Computed values

Compound  Symmetry  Theory  Volume per atom [Å3/atom]  observed
NaCl-type strontium sulphide  -  DFT-r2SCAN  27.6  volume 27.14 Å³/atom (diffraction)
Al2GaPAs2  No. 44  DFT-PBEsol  22.0  -